CuAu-ordered GaAlAs2 (P-4m2) was studied in PBE0, where its calculated smallest direct gap equals 2.226 eV.

Within GGA-PBE, In3SbSeTe5 (Cm) is found to have a volume of 32.6 Å³/atom.

Within GGA-PBEsol, O3-type sodium cobalt oxide (uniaxial [0001] strain of -4.5%) (remark: doubtful) is found to have a mean electronic relative permittivity of 8.441 and a long-wavelength refractive index (mean over directions) of 2.905.

As measured, Si3N4 (P63/m) has a formation enthalpy of -828 kJ/mol (powder, 298.15 K, fluorine combustion calorimetry). Within PBE+D3(BJ), β-silicon nitride (P63/m) (remark: doubtful: it includes the strain energy of another functional's geometry) is found to have a formation energy of -1.22 eV/atom.

Experimentally, unstrained SiC (zincblende, F-43m) has an electron mass of 0.31 m_e. Within GGA-PBEsol, 3C-silicon carbide (under biaxial strain of -1.5% in the (111) plane) is found to have an electron effective mass of 0.29 m_e.

PdAuAgIn (F-43m) (under biaxial strain of -1.5% in the (111) plane) was studied in DFT-LDA, where its density of states within about 0.2 eV of the Fermi level equals 0.308 states/eV per atom, its mean Fermi velocity equals 11.84 10⁵ m/s, its energy relative to the unstrained cell equals 6.959 meV/atom and its mean in-plane stress, positive in tension equals -4.415 GPa.

Within r²SCAN, ZnCdW2O8 (P2) (uniaxial [100] strain of +1.6%) is found to have an electron effective mass of 1.93 m_e.

WP (Fm-3m) (at 2.5 GPa) was studied in optB86b-vdW, where its density of states within about 0.2 eV of the Fermi level equals 1.095 states/eV per atom and its enthalpy relative to the WC type structure equals 822.4 meV/atom.